Simulation summary

We ran HSE on tetragonal Ge₉Pb (space group I-4m2) and found that its average volume per atom is 24.5 Å3/atom.
We ran r2SCAN-L on ZrTiO2 (space group P321) and found that its average volume per atom is 11.7 Å3/atom.
We ran GGA-PBEsol on rhombohedral CsK₂RbSb₂Zn (space group R3m) and found that its average volume per atom is 45.5 Å3/atom.
When Tl2PdClBr3 (space group Amm2) is calculated with rev-vdW-DF2, the average volume per atom is 33.5 Å3/atom.
When trigonal Cd₃HgS₆Zn₂ (space group P3m1) is calculated with GGA-PBEsol, the average volume per atom is 22.9 Å3/atom.
We ran r²SCAN on tetragonal AgHfNb (space group P4/nmm) and found that its average volume per atom is 18.8 Å3/atom.
When MgSbS2Br (space group C2/m) is calculated with DFT-LDA, the average volume per atom is 21.9 Å3/atom.
We ran GGA-PBEsol on orthorhombic MgTi₂O₅ (magnesium dititanate) (space group Cmcm) and found that its average volume per atom is 13.1 Å3/atom. When it is measured, the volume is 11.37 Å³/atom (diffraction).
We ran GGA-PBEsol on trigonal Cd₅HgSe₄Te₂ (space group P3m1) and found that its average volume per atom is 30.2 Å3/atom.
When Rh2O3(II)-type gallium(III) oxide (under uniaxial strain of +1% in the [001] direction) is calculated with r²SCAN, the average volume per atom is 9.4 Å3/atom. Measurements on unstrained Ga2O3 (C2/m) find a volume of 10.44 Å³/atom (273 K, diffraction).
When tetragonal AuPd₂Zn₃ (space group P4/mmm) (5 GPa) is calculated with HISS, the average volume per atom is 14.2 Å3/atom.
When Hf4TaNbC6 (space group C2/m) is calculated with r2SCAN+rVV10+SOC, the average volume per atom is 11.9 Å3/atom.
When zincblende magnesium oxide is calculated with r²SCAN, the average volume per atom is 11.8 Å3/atom. Measurements on MgO (Fm-3m) find a volume of 9.35 Å³/atom (300 K, diffraction).
When tetragonal ordered Cs₀.₅Na₀.₅MgSb₀.₂₅As₀.₇₅ (space group I4mm) (ε_biax = -2.4% in the (001) plane) is calculated with r²SCAN, the average volume per atom is 29.8 Å3/atom.
When tetragonal barium yttrium tantalate is calculated with r2SCAN+rVV10, the average volume per atom is 14.9 Å3/atom.
We ran rVV10 on In2Ga2TeSeS2 (space group Cm) and found that its average volume per atom is 28.4 Å3/atom.
We ran GGA-PBEsol on B2 CoHf and found that its average volume per atom is 15.1 Å3/atom. As measured, it has a volume of 15.84 Å³/atom (diffraction).
When orthorhombic ordered Hf₀.₅Zr₀.₅Pd (space group Pmmm) is calculated with SCAN+rVV10, the average volume per atom is 18.0 Å3/atom.
When rhombohedral As₂B₇P₃Sb₂ (space group R3m) is calculated with GGA-PBEsol, the average volume per atom is 13.9 Å3/atom.
We ran DFT-LDA on tetragonal Cl₄InK (space group I-4) and found that its average volume per atom is 26.9 Å3/atom.
When Zr2Ti2AsSb (space group I4mm) is calculated with r²SCAN, the average volume per atom is 19.1 Å3/atom.
We ran r²SCAN on tetragonal AlBN₂ (space group P-4m2) (ε_biax = +1.5% in the (110) plane) and found that its average volume per atom is 8.2 Å3/atom.
When FeB-type hafnium monosilicide (5 GPa) is calculated with GGA-PBEsol, the average volume per atom is 16.2 Å3/atom. Experimentally, HfSi (Pnma) at ambient pressure has a volume of 16.97 Å³/atom (diffraction).
When CdSnAsSb (space group I212121) is calculated with CAM-B3LYP, the average volume per atom is 31.4 Å3/atom.